Calculated properties

1. AsI3 (arsenic triiodide) (space group R-3, rhombohedral): PBE0@PBE calculated smallest direct gap 3.566 eV
2. h-BN (space group P63/mmc), +1% uniaxial strain along [1-100]: r²SCAN+rVV10 calculated band gap 4.05 eV; vs lab value: unstrained BN (hexagonal, P63/mmc): band gap 6.4 eV (approximate)
3. InAuSn2 (space group Fm-3m, cubic): PET-OMAD-S (machine-learned potential) volume 23.3 Å³/atom
4. BiAuO2 (space group P4mm, tetragonal): optB88-vdW (remark: doubtful) density of states within about 0.2 eV of the Fermi level 0.147 states/eV per atom
5. Mo2SSe3 (space group P3m1): PBE+D3(BJ) lattice constant a 3.244 Å, lattice constant c 12.56 Å, density 6.686 g/cm³, mean distance to the nearest neighbour 2.486 Å
6. ZnGeN2 (zinc germanium nitride) (space group P21/c, monoclinic): DFT-PBEsol energy of formation -0.22 eV/atom
7. Mg2Hg2SeTe3 (space group Fmm2): DFT-r2SCAN mean electron mass 0.10 m_e
8. SnGaTa6 (space group P-6m2, hexagonal): PET-OMat-S (machine-learned potential) volume 18.3 Å³/atom
9. Ge2SiN4 (space group P21/m), +0.8% biaxial strain in the (001) plane: HSE06@PBE calculated band gap 4.51 eV
10. CsPbCl3 (cesium lead chloride) (space group Amm2, orthorhombic): PET-OMat-S (machine-learned potential) volume 36.7 Å³/atom; vs lab value: CsPbCl3 (Pm-3m): volume 35.22 Å³/atom (diffraction)
11. Sn3S4Se2 (space group Cm, monoclinic), -2.25% biaxial strain in the (001) plane, other dimensions held: PET-OMAD-S+D3(BJ) (machine-learned potential) energy relative to the unstrained cell 11.95 meV/atom, mean in-plane stress, positive in tension -4.078 GPa
12. D03 Fe3Ga (space group Fm-3m), spins ferromagnetic: revPBE net moment 1.67 μB/atom